Computed values

- Sc₂RhZn (P4/mmm): SCAN (remark: doubtful) average band velocity magnitude at EF 3.976 10⁵ m/s
- Zr3GeO8 (I-42m), -2% biaxial strain in the (110) plane: r2SCAN meta-GGA calculated direct gap Eg,dir 4.582 eV
- Zn₃Si (P6₃/mmc): r2SCAN meta-GGA E_form 0.28 eV/atom
- HgBe₃STe₃ (Amm2): MACE-MPA-0 (machine-learned potential) (remark: without LO-TO splitting) highest-frequency Γ mode without LO–TO splitting 509 cm^-1
- ZrCoPtZn (F4̄3m), in the ZrCoNiZn lattice: HSE06 hybrid DFT min. optical phonon freq. at Γ (imag. as negative) 185.1 cm^-1
- MgO (P3m1): HSE06 hybrid DFT calculated VBM–CBM gap 5.24 eV; vs experiment: MgO (cubic, Fm-3m): band gap = 7.5 eV
- AlSiS (R-3m), -0.75% biaxial strain in the (0001) plane: HSE06+D3(BJ) calculated VBM–CBM gap 1.36 eV
- Al2NP (Pmn21), -1.5% biaxial strain in the (001) plane: rMS-RPBEl V/N 14.6 Å^3/atom
- KBaSeBr (P4/mmm): HSE06+BSE Eb^exc of the direct-exciton ground state 0.617 eV, photon energy of the first optically allowed exciton resonance 2.633 eV, index of refraction n at a wavelength of 589 nm accounting for electron-hole attraction 2.261
- WRuNi₂ (I4̄m2): DFT (PBEsol) electron-phonon resistivity at 300 K 20.4 μΩ cm
- Pd₃Ni₃CuAu₂In₃ (P1̄): HSE06 hybrid DFT E_form -0.31 eV/atom
- Al₂TeSe₄ (I4/m), -1% biaxial strain parallel to (001): r2SCAN meta-GGA strain perpendicular to the (001) plane 0.292 %
- SrZnAg (P6̄m2), in the SrAuAg lattice: DFT-LDA DOS near EF (about ±0.2 eV) 0.598 states/eV per atom
- AlB₂N₃ (P6₃mc), -1.5% biaxial strain parallel to (0001): r2SCAN meta-GGA strain perpendicular to the (0001) plane 0.351 %
- Cd₃Zn₂Se₄Te (Cm), pressure: 6 GPa: r2SCAN meta-GGA calculated direct gap Eg,dir 1.304 eV
- ZrGaSe (P4/nmm): HSE06 hybrid DFT min. optical phonon freq. at Γ (imag. as negative) 90.33 cm^-1
- CsRbLa2O4 (P-6m2): TM calculated direct gap Eg,dir 3.063 eV
- LaFBr₂ (P6₃/mmc): OFR2 calculated VBM–CBM gap 3.85 eV
- Pb₇SSe₅Te (R3m): DFT (PBEsol) min. optical phonon freq. at Γ (imag. as negative) 25.19 cm^-1, orientation-averaged phonon thermal conductivity at 300 K 1.391 W m-1 K-1, κL perpendicular to c at 300 K 1.343 W m-1 K-1, phonon thermal conductivity along the c-axis at 300 K 1.486 W m-1 K-1, mean phonon thermal conductivity κph at 300 K, excluding phonon-isotope scattering 1.394 W m-1 K-1
- Hf2SiPTe2 (P-4m2): r2SCAN+D3(BJ) min. optical phonon freq. at Γ (imag. as negative) 60.99 cm^-1
- Pb₆HgS₆Se (R3m): r2SCAN meta-GGA (remark: without LO-TO splitting) highest-frequency Γ mode without LO–TO splitting 253 cm^-1
- Ag2AuTlTiO4 (P-42m): HSE12 calculated VBM–CBM gap 1.91 eV
- 1T-TiSe₂: rVV10 V/N 22.4 Å^3/atom; vs experiment: volume = 21.80 Å³/atom (diffraction)
- PdNiGe (P4/nmm): DFT (PBEsol) min. optical phonon freq. at Γ (imag. as negative) 100.4 cm^-1
- TiP (P6̄m2): DFT (PBEsol) DOS near EF (about ±0.2 eV) 0.738 states/eV per atom, average band velocity magnitude at EF 2.648 10⁵ m/s, spin polarization P close to the Fermi level -8.04 %, largest local spin magnetic moment μ_spin 0.466 μB
- ZnS (P3m1), strained +3.6% in shear between [0001] and [11̄00]: DFT (PBEsol) (remark: without LO-TO splitting) highest-frequency Γ mode without LO–TO splitting 338 cm^-1; vs experiment: unstrained ZnS (F-43m): highest zone-centre phonon = 278 cm⁻¹ (at 16 K, by Raman scattering)
- Cs2Li2ThO4 (C2/m), on the lattice of Rb2Li2ThO4: DFT (PBEsol) (remark: without LO-TO splitting) highest-frequency Γ mode without LO–TO splitting 572 cm^-1
- TaTi₂Mo₅ (I4/mmm): PET-OMat-S (machine-learned potential) V/N 16.0 Å^3/atom
- CoC₂N₂S₂ (C2/m), pressure: 1 GPa: DFT-LDA (remark: doubtful) V/N 13.2 Å^3/atom; vs experiment: CoC2N2S2 (C2/m) at ambient pressure: volume = 16.55 Å³/atom (2 K, diffraction)
- Ba₃HfTi₂O₉ (P3̄m1): DFT-LDA directionally averaged hole effective mass (harmonic mean) 1.196 m₀
- Ti2MoWS2Te6 (Cm): r2SCAN+rVV10 V/N 24.7 Å^3/atom
- In3PAs2 (P3m1): PET-MAD-S 1.6 (machine-learned potential) V/N 27.5 Å^3/atom